Simulation summary

HfSnSe2Te2 (space group P-3m1) was studied in HSE06+D3(BJ), where its cell volume per atom equals 26.3 Å^3/atom.

Within PBEsol+D3, La2O2ClI (space group P4mm, #99) (remark: doubtful: it relaxed to a cell whose proportions differ from the given one's by over 8%) is found to have a cell volume per atom of 21.5 Å^3/atom.

Au4Sr4As3P (space group Imm2, #44) (-1% (001) biaxial strain) was studied in DFT (r2SCAN), where its cell volume per atom equals 25.7 Å^3/atom.

ordered SrSb2.5As0.5 (space group Cm, #8) was studied in vdW-DF2, where its cell volume per atom equals 36.5 Å^3/atom.

AlGa2PSb2 (space group P3m1, #156) (uniaxial strain ε = -1.5% along [1-100]) was studied in DFT (r2SCAN), where its cell volume per atom equals 25.9 Å^3/atom.

Zr2Hf2SeS4Te3 (space group Pm, #6) was studied in rVV10, where its cell volume per atom equals 26.7 Å^3/atom.

SnSiGe2 (space group P-4m2) (-0.75% biaxial strain in the (001) plane) was studied in DFT (r2SCAN), where its cell volume per atom equals 24.5 Å^3/atom.

Ga2AgAsSe2 (space group I-4m2, #119) was studied in DFT (r2SCAN), where its cell volume per atom equals 24.2 Å^3/atom.

HgAg2GeTe4 (space group I-42m, #121) (+1.5% (100) biaxial strain) was studied in PET-OMat-S+D3(BJ) (machine-learned potential), where its cell volume per atom equals 31.9 Å^3/atom.

Within vdW-DF3-opt1, ZrIr2Zn intermetallic (space group P4/mmm, #123) (-1.5% (110) biaxial strain) is found to have a cell volume per atom of 15.1 Å^3/atom.

Within hybrid DFT (HSE06), In3Ag3Te5Se (space group Cm, #8) is found to have a cell volume per atom of 26.6 Å^3/atom.

Within DFT (r2SCAN), BiTaO4 (space group Cmc21) is found to have a cell volume per atom of 13.9 Å^3/atom. In the lab, BiTaO4 (Pnna) shows a volume of 13.72 Å³/atom (diffraction).